Task: estimate the r2SCAN result for intermetallic Hf6NiAl2 (space group P-62m).
Answer: atomic volume 19 Å³/atom

Q: What does r2SCAN give for intermetallic TiWZn (space group P4/nmm)?
A: The atomic volume is 16 Å³/atom.

Task: estimate the r2SCAN result for Mg3RuPd2Ga3 (space group P-62m).
Answer: atomic volume 16 Å³/atom

Q: What does r2SCAN give for intermetallic La6AuZn (space group I4/mmm)?
A: The atomic volume is 33 Å³/atom.

Task: estimate the r2SCAN result for intermetallic MoPd4Pt4 (space group I4/mmm).
Answer: atomic volume 15 Å³/atom

Q: What does r2SCAN give for Mg5Si3 (space group I4/mcm)?
A: The atomic volume is 19 Å³/atom.

Task: estimate the r2SCAN result for intermetallic Hf3Pt12Cu (space group P4/mmm).
Answer: atomic volume 16 Å³/atom

Task: estimate the r2SCAN+rVV10 result for intermetallic Ca2In2Bi3 (space group C2/m).
Answer: atomic volume 33 Å³/atom

Q: What does r2SCAN give for intermetallic Ta7Mo (space group Pmmm)?
A: The atomic volume is 18 Å³/atom.

Q: What does r2SCAN+rVV10 give for C12H13NO5 (space group P-1)?
A: The atomic volume is 9 Å³/atom.

Q: What does r2SCAN give for intermetallic Zr2AgAl2 (space group P4/mbm)?
A: The atomic volume is 19 Å³/atom.

Task: estimate the r2SCAN result for the lanthanum nickel germanide La4NiGe3 (space group Pmm2).
Answer: atomic volume 26 Å³/atom

Q: What does r2SCAN give for KBeP3O9 (space group P212121)?
A: The atomic volume is 14 Å³/atom.
Experiment gives it a volume of 13.77 Å³/atom (diffraction).

Q: What does r2SCAN+U+rVV10 give for the lithium thallium manganese bromide LiTlMnBr4 (space group I-4)?
A: The atomic volume is 31 Å³/atom.

Q: What does r2SCAN give for intermetallic Ca3Cu2Al4 (space group C2/m)?
A: The atomic volume is 22 Å³/atom.

Q: What does r2SCAN+rVV10 give for Rb4K5As3 (space group C2/m)?
A: The atomic volume is 41 Å³/atom.

Task: estimate the r2SCAN result for Ba2Sr3Zn4 (space group P21/c).
Answer: atomic volume 36 Å³/atom

Q: What does r2SCAN give for the silver bismuth fluoride AgBi2F8 (space group C2/m)?
A: The atomic volume is 13 Å³/atom.

Task: estimate the r2SCAN+rVV10 result for the rubidium potassium lanthanum iodide RbK2LaI6 (space group R3).
Answer: atomic volume 49 Å³/atom

Q: What does r2SCAN+U+rVV10 give for the thallium strontium titanium bromide TlSrTiBr6 (space group Cc)?
A: The atomic volume is 30 Å³/atom.

Task: estimate the r2SCAN+rVV10 result for Cu2SiTe4 (space group I-42m).
Answer: atomic volume 27 Å³/atom

Task: estimate the r2SCAN result for the calcium zinc antimonide Ca5Zn2Sb (space group I4/mcm).
Answer: atomic volume 29 Å³/atom

Task: estimate the r2SCAN+U result for Ba8CoTi3Si8O32 (space group P4).
Answer: atomic volume 15 Å³/atom

Task: estimate the r2SCAN result for CdVO3F (space group P21/m).
Answer: atomic volume 12 Å³/atom